Within DFT (PBEsol), CdHfSi2O7 [C2] is found to have an atomic volume of 12.3 Å³ per atom.
NiCo6In [P4/mmm] was studied in MACE-MPA-0 (machine-learned potential), where its frequency of the lowest Γ-point optical mode (negative values denote imaginary frequencies) equals 67.40 cm⁻¹.
Within DFT (r2SCAN), Mn4NiC2As [P-6m2] is found to have a net spin moment of 1.37 Bohr magnetons per atom.
Within r²SCAN+D3(BJ), HfSnS4 [P-3m1] (with the lattice vectors of HfTiS4) is found to have an effective mass of electrons of 0.56 m₀.
Within DFT (PBEsol), TaWMo2C4 [P3m1] is found to have a density of electronic states g(E) within roughly 0.2 eV on either side of the Fermi level of 0.340 states/eV per atom.
PdInF6 [P2/c] was studied in DFT (r2SCAN), where its density of electronic states g(E) within roughly 0.4 eV on either side of the Fermi level equals 0.366 states/eV per atom and its energy relative to the ordered P-1 structure equals -37.62 meV atom⁻¹.
Sc6Al2O [Fm-3m] was studied in PET-OMat-S (machine-learned potential), where its frequency of the lowest Γ-point optical mode (negative values denote imaginary frequencies) equals 106.8 cm⁻¹.
Within DFT (r2SCAN), SrCaPt2Al6 [Amm2] is found to have a formation energy per atom of -0.74 eV atom⁻¹.
Within r²SCAN+D3(BJ), As3S3O2 [I4/mmm] is found to have a calculated bandgap energy of 0.00 eV.
Within DFT (r2SCAN), CsRb3Cd4O2S4 [P1] is found to have an atomic volume of 26.1 Å³ per atom.
Within HSE06+D3(BJ), Se [P-1] (at 1 GPa) is found to have a calculated smallest direct gap of 1.737 eV and a median optical excitation energy of 3.832 eV. Experimentally, Se (P3221) at ambient pressure has a smallest direct gap of 1.95 eV (at an unstated temperature).
Within hybrid DFT (HSE06), CdCrSi4O10 [P4/ncc] is found to have an atomic volume of 12.8 Å³ per atom.
Fe2Pd8Ga [C2/m] was studied in vdW-DF, where its density of electronic states g(E) within roughly 0.4 eV on either side of the Fermi level equals 0.709 states/eV per atom, its spin polarization near the Fermi level equals -47.69 % and its largest single-site spin moment (m_max) equals 3.117 Bohr magnetons.
FeIr4 [C2/m] was studied in DFT (PBEsol), where its distance from iron to the closest atom in its first coordination shell equals 2.661 Å and its maximum distance from Fe to its first-shell neighbors equals 2.674 Å.
Hf4WN4 [I4/m] was studied in DFT (PBEsol), where its atomic volume equals 12.0 Å³ per atom.
Within DFT (r2SCAN), Mn2FeAs [F-43m] (remark: doubtful) is found to have a density of electronic states g(E) within roughly 0.2 eV on either side of the Fermi level of 0.431 states/eV per atom, a ⟨v_F⟩ of 2.756 10⁵ m/s, a spin polarization near the Fermi level of 97.75 % and a largest single-site spin moment (m_max) of 3.010 Bohr magnetons.